Compound & Symmetry & System & Theory & Remark & Result & experiment \\
\hline
TlAlPAs & P3m1 & in the InAlPAs lattice & SCAN & doubtful: the gap is so narrow that the bands may be crossed or inverted & calculated minimum direct energy gap 0.080 eV & - \\
α-trizinc diphosphide & - & - & PBEsol & - & length of lattice vector a 7.982 Å; c 11.21 Å; D_calc 4.798 g cm⁻³; avg. NN distance rNN 2.343 Å; d_min(P–first shell) 2.317 Å; maximum first-shell bond length around phosphorus 2.550 Å & a = 8.113, c = 11.47 Å (tetragonal, Zn3P2 type (D5_9), single crystal, single-crystal X-ray diffraction), density 4.55 g/cm³ (288 to 298 K) \\
Pb₃ZrTi₂O₉ & Cm & - & MACE-MPA-0+D3(BJ) (machine-learned potential) & - & average volume per atom 13.5 Å³/atom & - \\
ordered BaZr₀.₅Ti₀.₅O₃ & P4/mmm & pressure: 2.5 GPa & PBE & doubtful & effective mass of electrons 0.71 m0 & - \\
LaScO₃ (lanthanum scandium oxide) & P3m1 & in the LaYO₃ lattice & PBE & - & lowest ω_opt(Γ) (< 0 if imaginary) 111.0 cm^-1; ⟨ε∞⟩ 4.831; long-wavelength index of refraction (isotropic average) 2.198; double refraction (ne − no) -0.041 & LaScO3 (Pnma): refractive index 2.15 (film, ellipsometry at 400 nm) \\
Ca₅Ga₂As₆ & Pbam & biaxial ε∥ = +1.2%, (100) plane & r2SCAN & - & length of lattice vector a 11.33 Å; lattice parameter b 13.34 Å; c 4.203 Å; D_calc 4.127 g cm⁻³; avg. NN distance rNN 2.698 Å; d_min(Ga–first shell) 2.475 Å & Ca5Ga2As6 (Pbam): a = 11.357, b = 13.224, c = 4.138 Å (diffraction, on the paper's own axes); unstrained Ca5Ga2As6 (orthorhombic, Pbam): density 4.11 g/cm³ (directly measured) \\
ordered Na₀.₇₅Li₀.₂₅I & P4̄3m & - & LDA & - & effective mass of electrons 0.32 m0 & - \\
KBiRu₂O₆ & Imm2 & ε_[001] = -4.5%, uniaxial & r2SCAN & - & calculated bandgap 0.00 eV & - \\
SnWO5 & Pmc21 & - & r2SCAN+rVV10 & doubtful: it includes the strain energy of another functional's geometry & heat of formation -1.83 eV/atom & - \\
FePtB₂ & Amm2 & - & r2SCAN & - & density of states within about 0.2 eV of the Fermi energy 0.310 states/eV per atom; average vF 4.002 10⁵ m/s; spin polarisation near the Fermi level -25.67 %; maximum atom-resolved spin moment 1.854 Bohr magnetons & - \\
ScPb₂TaO₆ & Pmm2 & - & r2SCAN & doubtful: it includes the strain energy of another functional's geometry & heat of formation -2.61 eV/atom & - \\
CePtGa₃ & I4̄m2 & - & LAK & - & maximum atom-resolved spin moment 0.910 Bohr magnetons & - \\
Nb₇Co₆ μ phase & - & biaxial ε∥ = -0.75%, (0001) plane & r2SCAN & - & calculated bandgap 0.00 eV & - \\
K2TaSbO6 & P4/mmm & - & PBEsol & - & G_Hill 125.1 GPa; Young's modulus (Voigt–Reuss–Hill average) 305.8 GPa; Poisson's ratio νH in the Hill approximation 0.222; aggregate compressional wave velocity VP 7.470 km/s; transverse sound velocity vt of the polycrystalline aggregate 4.467 km/s & - \\
ordered CoNiSi₀.₅Ge₁.₅ & Pm & biaxial ε∥ = +0.8%, (001) plane & PBEsol & - & density of states within about 0.2 eV of the Fermi energy 0.373 states/eV per atom; strain energy 1.319 meV atom⁻¹; mean in-plane stress (negative in compression) 2.233 GPa & - \\
ordered Hf₀.₅Zr₀.₂₅Ti₀.₂₅O₂ & P4̄2m & biaxial ε∥ = +1.5%, (001) plane & PBEsol & - & out-of-plane strain ε⊥ for the (001) orientation -1.015 % & - \\
ordered InP₀.₅As₀.₂₅Sb₀.₂₅ & R3m & - & PBE & - & G_Hill 24.04 GPa; Young's modulus (Voigt–Reuss–Hill average) 61.94 GPa; C11 84.09 GPa; C12 34.02 GPa; C13 26.85 GPa; C33 94.81 GPa & - \\
zinc-blende cadmium monosulfide & F4̄3m & - & SevenNet-l3i5 (machine-learned potential) & - & G_Hill 15.32 GPa; Young's modulus (Voigt–Reuss–Hill average) 41.94 GPa; C11 65.21 GPa; C12 47.35 GPa; C44 21.99 GPa & CdS (P63mc): shear modulus 15 GPa; CdS (hexagonal, P63mc): Young's modulus 42 GPa (polycrystal, 293 K) \\
CoNi₂Pd₂ & R3m & in the CoNi₂Cu₂ lattice & PBEsol & - & density of states within about 0.2 eV of the Fermi energy 1.087 states/eV per atom; spin polarisation near the Fermi level -62.91 %; maximum atom-resolved spin moment 1.739 Bohr magnetons & - \\
MgSn₃O₄ & Cm & ε_[001] = +2.4%, uniaxial & PBE+D3(BJ) & - & average volume per atom 16.2 Å³/atom & - \\
Ti₃PtSi₄ & P2₁/m & ε_[100] = +2.4%, uniaxial & PBE & - & average volume per atom 15.1 Å³/atom & - \\
ordered Sc₀.₄In₀.₂Al₀.₄N & R3m & ordered R3m structure with 25% unlike-atom pairs & PET-OMat-S (machine-learned potential) & - & average volume per atom 10.6 Å³/atom & - \\
Rb₂ScTa₂O₈ & P4/mmm & - & PBE & - & calculated bandgap 0.00 eV & - \\
Zr₂TiVC₄ & Pmmm & - & SevenNet-l3i5 (machine-learned potential) & - & lowest ω_opt(Γ) (< 0 if imaginary) -26.84 cm^-1 & - \\